In5Bi3S3 (Pmm2) by PBEsol -> spectral reflectance at 589 nm 37.74 %, k at 589 nm 1.722, optical constant n at 193 nm 1.051, k at 193 nm 1.702
C12H24N2Te2 (P-1) by vdW-DF-cx (remark: doubtful: it includes the strain energy of another functional's geometry) -> ΔH_f -0.06 eV/atom
Ba3Mn2FeO9 (P3m1), +1.5% biaxial strain in the (0001) plane by HSE06 -> calculated band-gap energy 0.00 eV
ordered Sn0.5Si3.5C (Cm), biaxially strained by -0.8% in the (001) plane by HSE06 (remark: doubtful) -> calculated minimum vertical band gap 0.781 eV
Cr8N (P4_2/mnm), constrained to the V8N lattice by PBEsol -> calculated band-gap energy 0.00 eV
SnS2 (R-3m), -1.2% uniaxial strain along [1-100] by B1WC -> calculated minimum vertical band gap 2.358 eV [lab value: unstrained SnS2 (CdI2 type, P-3m1): smallest direct gap = 2.88 eV (single crystal, forbidden direct transitions, optical absorption)]
C4H8N3O4As (P1) by r2SCAN+D3(BJ) -> atomic volume 9.6 Å³ per atom
AgZnTe2 (I-42d) by vdW-DF3-opt1 (remark: doubtful: it includes the strain energy of another functional's geometry) -> ΔH_f -0.10 eV/atom
Hg3Bi2S2Cl8 (C2/m) by rev-vdW-DF2 -> electron band mass 1.59 m₀
ordered ZrI2Br0.5Cl0.5 (Pm), under 6 GPa by r2SCAN+D3(BJ) -> electronic DOS in a window of about ±0.2 eV centered on the Fermi energy 0.352 states/eV per atom
ordered Zr0.5Ti0.5PdSi (R3m), biaxially strained by +1.6% in the (11-20) plane by PBEsol -> m_h* (harmonic average over directions) 0.738 m₀, median optical transition energy 2.537 eV, energy difference ΔE with respect to the unstrained lattice 6.873 meV/atom, mean in-plane stress (negative in compression) 3.940 GPa
Ni2Mo3O8 (P6_3mc), ε_[0001] = +1%, uniaxial by r²SCAN (remark: doubtful: a label or description may not fit the structure that was computed) -> electronic DOS in a window of about ±0.4 eV centered on the Fermi energy 0.255 states/eV per atom, spin polarization around the Fermi energy -66.30 %, maximum spin magnetic moment on a single atom 1.650 μ_B, energy difference ΔE with respect to the unstrained lattice 0.411 meV/atom, σ (uniaxial, tension positive) 1.563 GPa [lab value: unstrained Ni2Mo3O8 (hexagonal, polar honeycomb M2Mo3O8 type, P63mc): ordered moment = 1.1 μB (single crystal, for Ni, 2 K, single-crystal neutron diffraction)]
C26H10N4 (P-1), at 2 GPa by rVV10 (remark: doubtful: the cell isn't fully relaxed; without LO-TO splitting) -> highest phonon wavenumber at q = 0 (without LO–TO splitting) 3142 cm^-1
ordered LaTa0.5Nb0.5O4 (P-1) by MACE-MPA-0 (machine-learned potential) -> atomic volume 14.1 Å³ per atom
SbOBr (P4/nmm), biaxially strained by +1.5% in the (001) plane by HSE06+D3 -> strain along the (001) plane normal -1.777 %
ScNbMnFe (P4/nmm) by r²SCAN -> electronic DOS in a window of about ±0.4 eV centered on the Fermi energy 1.010 states/eV per atom, spin polarization around the Fermi energy -40.22 %, maximum spin magnetic moment on a single atom 1.832 μ_B
TiFe4In (F-43m) by AM05+SOC (remark: doubtful) -> magnetic moment 1.09 μ_B/atom
Y3Co2Sn3 (C2/m) by r²SCAN -> atomic volume 22.3 Å³ per atom
CuCdGaS3 (Cc), P1 order with 71% unlike pairs by r2SCAN+D3(BJ) -> ΔH_f -0.77 eV/atom
K2IrF6 (P-3m1) by vdW-DF-cx -> magnetic moment 0.11 μ_B/atom
C6H3F5O3Se (P-1), under 0.5 GPa by optPBE-vdW -> calculated minimum vertical band gap 3.360 eV
CsRbSn2O3 (R-3m) by HSE06 -> onset of the high-absorption region (α ≥ 10/μm) 3.276 eV, optical constant n at 193 nm 1.485, k at 193 nm 0.695
ordered In0.25Ga0.75As0.25Sb0.75 (Amm2), constrained to the InAl3AsSb3 lattice by PBEsol -> spectral reflectance at 589 nm 43.03 %, optical constant n at 589 nm 3.897, optical constant n at 193 nm 0.716, k at 193 nm 2.180
CaNi2AlGa (I-4m2) by MACE-MPA-0 (machine-learned potential) (remark: without LO-TO splitting) -> highest phonon wavenumber at q = 0 (without LO–TO splitting) 244 cm^-1
Li2MnCl4 (I-42m), magnetic ordering: 120° spiral by PBEsol+U -> magnetic moment 0.00 μ_B/atom
WS2 (P-6m2), under 2 GPa by vdW-DF-cx -> calculated minimum vertical band gap 1.946 eV [lab value: WS2 (phase not stated) at ambient pressure: smallest direct gap = 1.93 eV (single crystal, 5 K, exciton transition at K point, optical absorption)]
ordered LaCuAl0.5In0.5Ga2 (Pmm2) by r²SCAN -> electronic DOS in a window of about ±0.2 eV centered on the Fermi energy 0.268 states/eV per atom
In2ScAl5N8 (Cm) by HSE06 -> calculated band-gap energy 3.21 eV
Sc4Li3Zn (P4/mmm), constrained to the Sc4Pd3Zn lattice by MACE-MPA-0 (machine-learned potential) -> incompressibility 60 GPa
Ba2NiO4 (Fd-3m) by optB88-vdW (remark: doubtful: it includes the strain energy of another functional's geometry) -> ΔH_f -1.78 eV/atom
Ti3V2Co3 (Immm) by r²SCAN -> atomic volume 13.3 Å³ per atom
Nb4Al3Mo2 (P-3m1) by MACE-MPA-0 (machine-learned potential) -> incompressibility 195 GPa